Simulation summary

crystal & space group & case & measured & functional & remark & result \\
\hline
AlGa$_3$In$_2$N$_6$ & Cm, #8 & - & - & DFT (PBEsol) & - & cell parameter a 12.14 Å; b lattice parameter 3.271 Å; c 7.796 Å \\
Sn$_4$PbSe$_5$ & I4/mmm, #139 & - & - & DFT (PBE) & - & cell parameter a 4.301 Å; c 30.43 Å \\
Hf$_3$Ge$_2$ & P4/mbm, #127 & Zr$_{\mathrm{Hf}}$ (4-fold site), 8.33% Zr doping & - & DFT (r2SCAN) & - & cell parameter a 7.115 Å; c 3.698 Å; average of the 4 shortest interatomic distances from the doping site 2.800 Å; change in cell volume per atom 0.383 % \\
CuBr$_2$ & C2/m, #12 & at a (001) biaxial strain of -0.8% & CuBr2 (monoclinic layered, quasi-1D chains, C2/m): a = 7.2, b = 3.5, c = 7 Å (298 K, powder XRD, on the paper's own axes) & PBE+D3(BJ) & - & cell parameter a 7.104 Å; b lattice parameter 3.452 Å; c 6.759 Å \\
Ta$_2$HfO$_6$ & P$\bar{3}$m1, #164 & - & - & DFT (PBEsol) & - & cell parameter a 3.590 Å; c 8.215 Å; mass density 11.52 g/cm^3; average nearest-neighbor distance ⟨d$_{NN}$⟩ 2.125 Å; minimum distance between any two atoms 2.111 Å \\
YCI & - & Lu$_{\mathrm{Y}}$ in a sheet, site fraction 1/8 & - & DFT (PBE) & - & cell parameter a 3.895 Å; b lattice parameter 7.312 Å; vertical height h between the lowest and highest atoms 6.958 Å; average of the 5 shortest interatomic distances from the doping site 2.556 Å; relative variation of the area per atom -0.476 % \\
Si$_6$C$_5$Ge & P1, #1 & - & - & DFT (PBEsol) & - & cell parameter a 3.135 Å; b lattice parameter 6.482 Å; c 7.246 Å \\
rutile GeO$_2$ & P4$_2$/mnm, #136 & N$_{\mathrm{O}}$, -2% (001) epitaxial strain, dopant fraction 1/16 & - & DFT (PBEsol) & - & cell parameter a 4.342 Å; c 2.939 Å; average of the 3 shortest interatomic distances from the doping site 1.901 Å; change in cell volume per atom 0.516 % \\
rhombohedral graphite (C) & R-3m & under -0.75% of biaxial strain in the (0001) plane & unstrained C (graphite β, rhombohedral, R-3m): a = 2.461, c = 10.061 Å (hexagonal axes) & rev-vdW-DF2 & - & cell parameter a 2.447 Å; c 9.959 Å \\
rutile SnO$_2$ & P4$_2$/mnm, #136 & - & a = 4.74, c = 3.188 Å (rutile), density = 7 g/cm³ (288 to 298 K) & DFT (PBEsol) & - & cell parameter a 4.775 Å; c 3.221 Å; mass density 6.815 g/cm^3; average nearest-neighbor distance ⟨d$_{NN}$⟩ 2.069 Å; minimum distance between any two atoms 2.069 Å \\
SnInCuO$_4$ & Imma, #74 & - & - & DFT (PBEsol) & - & cell parameter a 6.037 Å; b lattice parameter 6.430 Å; c 9.158 Å \\
vacancy-ordered double perovskite PtCs$_2$I$_6$ & - & - & a = 11.37 Å (powder) & DFT (PBEsol) & - & cell parameter a 11.29 Å \\
trirutile-type Ta$_2$MgO$_6$ & - & Hf$_{\mathrm{Ta}}$, site fraction 1/8 & - & DFT (PBEsol) & - & cell parameter a 4.740 Å; c 9.227 Å; average of the 6 shortest interatomic distances from the doping site 2.060 Å; change in cell volume per atom 0.989 % \\
VTiSi$_4$ & Amm2, #38 & - & - & DFT (PBE) & - & cell parameter a 3.569 Å; b lattice parameter 3.487 Å; c 13.23 Å; mass density 4.261 g/cm^3; average nearest-neighbor distance ⟨d$_{NN}$⟩ 2.485 Å; minimum distance between any two atoms 2.399 Å \\
VTi$_2$N$_3$ & I4/mmm, #139 & Fe$_{\mathrm{V}}$, site fraction 1/5 & - & DFT (r2SCAN) & - & cell parameter a 2.983 Å; c 12.66 Å; average of the 6 shortest interatomic distances from the doping site 2.136 Å; change in cell volume per atom 1.499 % \\
NaCl-type TbTe & - & - & a = 6.11 Å (diffraction) & DFT (PBEsol) & doubtful: the cell may not be fully relaxed & cell parameter a 6.148 Å; mass density 8.188 g/cm^3; average nearest-neighbor distance ⟨d$_{NN}$⟩ 3.074 Å; average distance between Tb and its 6 nearest neighbours 3.074 Å \\